Computed values

Within GGA-PBEsol, K2PbSTe (P21/m) is found to have a formation energy of -0.82 eV per atom.
Within MACE-MPA-0 (machine-learned potential), Pd4Cu (I4/mmm) is found to have a lowest optical phonon at the zone centre (negative if imaginary) of 81.75 cm⁻¹.
Within HSE, RbCdCl2Br (P4/mmm) is found to have a computed band gap of 2.62 eV.
MgZrZn2 (P4/mmm) was studied in r²SCAN, where its resistivity times mean free path, ρλ (in the basal plane) equals 11.29 10⁻¹⁶ Ω m² and its resistivity times mean free path, ρλ (along c) equals 14.33 10⁻¹⁶ Ω m².
RuAl (R-3m) was studied in BEEF-vdW, where its density of states within about 0.4 eV of the Fermi level equals 0.821 states/eV per atom.
Within LDA, CdHg2ZnTeS3 (Amm2) is found to have a volume of 25.2 Å³ per atom.
Within evGW0@PBEsol, RbAuS (Cmcm) is found to have a computed band gap of 3.22 eV.
In the lab, unstrained ScN (Fm-3m) shows a volume of 10.94 Å³/atom (diffraction). Within HSE, rock-salt ScN (Fm-3m) (+4.5% uniaxial strain along [111]) is found to have a volume of 11.7 Å³ per atom.
Within LDA, TiRhAg2 (I4/mmm) is found to have a density of states within about 0.2 eV of the Fermi level of 0.413 states/eV per atom and a mean Fermi velocity of 4.121 10⁵ m/s.
Within GGA-PBEsol, BaMg3C4N8 (R-3m) is found to have an electron effective mass of 0.55 electron masses.
Within HSE03, PtAgCu3 (R3m) is found to have a density of states within about 0.2 eV of the Fermi level of 0.278 states/eV per atom.
Within r²SCAN, Y3Zn2Ga (P4/mmm) (remark: without LO-TO splitting) is found to have a highest zone-center phonon of 161 cm⁻¹.
Mg2HgZn5S8 (P3m1) was studied in HISS, where its volume equals 21.0 Å³ per atom.
Ca2IrPt3 (R-3m) was studied in HISS, where its density of states within about 0.2 eV of the Fermi level equals 0.290 states/eV per atom.
RuPdSi2 (Pmc21) was studied in r²SCAN, where its density equals 7.830 g/cm³, its mean distance to the nearest neighbour equals 2.409 Å, its lattice constant a equals 3.106 Å, its lattice constant b equals 6.389 Å, its lattice constant c equals 5.635 Å and its mean distance from the Ru site to its 10 nearest neighbours equals 2.637 Å.
Within optPBE-vdW, Au4InSn3 (Pmm2) is found to have a computed band gap of 0.00 eV.